DFT results

With GFN1-xTB (tight binding), we obtain for W₃ReS₈ in Pmm2, No. 25 (under uniaxial strain of -1.2% in the [001] direction) (remark: doubtful: it relaxed to a cell whose proportions differ from the given one's by over 8%) a density of states within about 0.4 eV of the Fermi level of 0.201 states/eV per atom, an energy relative to the unstrained cell of 1.173 meV/atom and a uniaxial stress, positive in tension of -1.755 GPa.

With DFT (PBEsol), we obtain for rock-salt VN (at the lattice parameters of TiN) a largest spin moment on one atom of 0.000 μB, a Poisson's ratio (Hill average) of 0.252, a longitudinal speed of sound in a polycrystal of 8.320 km/s, a transverse speed of sound in a polycrystal of 4.791 km/s and an elastic Debye temperature of 753.1 K. As measured, VN (Fm-3m) has a Poisson's ratio of 0.256 (film, VRH average of measured elastic constants). As measured, unstrained VN (NaCl type, Fm-3m) has a Debye temperature of 527 K (298 K, diffraction, X-ray Debye-Waller factors).